First-principles data

- In2B3Sb5 in Fmm2, at 0.5 GPa: rVV10 mean density of states in a window of roughly ±0.2 eV centred on EF 0.421 states/eV per atom
- La₂C₃ in I4̄3d: DFT (r2SCAN) cell volume per atom 17 Å³/atom; vs observed: volume 17.14 Å³/atom (diffraction)
- Mn3Co2Ni in P-3m1: vdW-DF-cx calculated energy band gap 0.0 eV
- Cs₃Bi in Fm3̄m: DFT (r2SCAN) cell volume per atom 52 Å³/atom